Calculated properties

According to DFT (PBE), scheelite ZrGeO₄ has a volume per atom of 11 Å³/atom. When ZrGeO4 (I41/a) is measured, the volume is 10.41 Å³/atom (diffraction).